Simulation summary

According to mBJ, AlIn$_{3}$P$_{3}$As (Pm, #6) (on the lattice of In3AlP3Sb) has a computed band-gap energy of 1.24 eV. According to rSCAN, chalcopyrite InAgSe$_{2}$ (+2.4% uniaxial strain along [001]) has an energy relative to the unstrained structure of 1.192 meV/atom and a σ (uniaxial, tension positive) of 0.581 GPa. At the vdW-DF-cx level, Pb$_{5}$GeO$_{8}$ (P$\bar{1}$, #2) (+2% biaxial strain in the (001) plane) (remark: doubtful) shows a hole effective mass m$_{h}$* harmonically averaged over directions of 2.054 mₑ. At the HSE06 level, Mg2SnSiAs4 (I-4) (-2% biaxial strain in the (100) plane) shows an atomic volume of 24.9 Å3/atom. At the mBEEF level, TaGaSrO$_{5}$ (C2/c, #15) shows a computed band-gap energy of 4.04 eV. According to HSE06, CsBrCl$_{2}$ (P6$_{3}$/mmc, #194) (+3% biaxial strain in the (0001) plane, other dimensions held) has an electron effective mass of 1.40 mₑ. At the LDA level, PdPtCo$_{2}$ (Pmmm, #47) shows a K$_{0}$ of 255 GPa. At the BEEF-vdW level, TaB12 (Fm-3m) shows a computed band-gap energy of 0.00 eV. According to PET-OMat-S (machine-learned potential), Hf$_{3}$Cd$_{2}$O$_{8}$ (C2/m, #12) has a lowest optical phonon frequency at Γ (imaginary shown as negative) of 78.78 cm^-1. According to PBEsol, ilmenite TiNiO$_{3}$ (R$\bar{3}$, #148) has a highest spin magnetic moment among all atomic sites of 1.453 μB. Experimentally, TiNiO3 (R-3) has an ordered moment of 2.25 μB (powder, for Ni, neutron diffraction). According to GW (G0W0@PBE), ordered Si$_{0.5}$Sn$_{0.5}$ (P6$_{3}$mc, #186) has a computed band-gap energy of 0.57 eV. At the PBEsol+DMFT level, AlRhCo (F$\bar{4}$3m, #216) (on the lattice of CoCuAl) shows a largest screened d-shell local moment in the paramagnetic phase of 1.113 μB, a largest instantaneous d-electron local moment of 1.711 μB and a quasi-particle mass in units of the bare band mass of 2.563.